formula, symmetry, case, theory, average volume per atom [Å3/atom], expt.
Rb2CdF4, I4/mmm, -, r2SCAN, 19.3, -
cubic Laves phase LaRu2, -, no spin, r2SCAN, 18.9, LaRu2 (Fd-3m): volume = 19.49 Å³/atom (diffraction)
Na2BaTa2O7, I4/mmm, -, r2SCAN, 13.6, -
CoMn2O4, I41/amd, -, r²SCAN+U, 10.9, -
SrInBi2, P4/mmm, -, r²SCAN+rVV10, 30.6, -
CrF4, C2/c, -, r²SCAN+U, 12.5, volume = 12.42 Å³/atom (diffraction)
CaB2C6, P6/mmm, -, r2SCAN, 11.5, -
ilmenite-type MnGeO3, R-3, -, r²SCAN+U, 10.5, MnGeO3 (Pbca): volume = 12.07 Å³/atom (diffraction)
MnAl2Si, P4_2/mnm, -, r2SCAN, 15.1, -
Li3TlCl6, R3, -, r2SCAN, 21.2, -
brunogeierite (Fe2GeO4), -, -, r²SCAN+U, 10.7, volume = 10.63 Å³/atom (diffraction)
SrMn2F6, Pnma, -, r²SCAN+U, 14.4, -
PtVO4, Cmmm, -, r²SCAN+U+rVV10, 10.3, -
Cr2SiO4, Fddd, -, r²SCANh, 10.9, volume = 10.89 Å³/atom (diffraction)
LuRuGe, Pnma, -, r²SCAN+rVV10, 17.6, volume = 17.81 Å³/atom (diffraction)
ZnNi4O8, R-3m, -, r²SCAN+U, 10.5, -
Cu5O2(AsO4)2, P-1, -, r2SCAN, 11.5, -
LaCo2Ga, Pmma, -, r2SCAN, 18.3, -
wurtsalt ZnZrN2, P3m1, -, r²SCAN+rVV10, 12.2, -
Er2Co2Al, Immm, -, r2SCAN, 18.0, -
MnFe2Ge3, Cmmm, -, r2SCAN, 14.7, -
CaCu3Rh4O12, Im-3, -, r2SCAN, 10.1, -
Cr3GeC, Cmcm, -, r2SCAN, 11.8, -
V3Te2, I4/mmm, -, r2SCAN, 21.0, -
Pb3Ga3TaSi2O14, P321, -, r2SCAN, 13.5, -
CaB2C4, Amm2, -, r2SCAN, 11.3, -
YSb3S6, P2_1/m, -, r2SCAN, 24.8, -
Sb2(SO3)2(SO4), C2/c, -, HSEsol, 14.4, -
α-Al2O3, R-3c, -, r²SCAN+rVV10, 8.5, "volume = 8.49 Å³/atom (298 K, diffraction)"
FeGe2, I4/mcm, -, r2SCAN, 14.3, -
KMn3O6, C2/c, -, r²SCAN+U, 14.2, -
TiMn, Pm-3m, -, r2SCAN, 13.9, -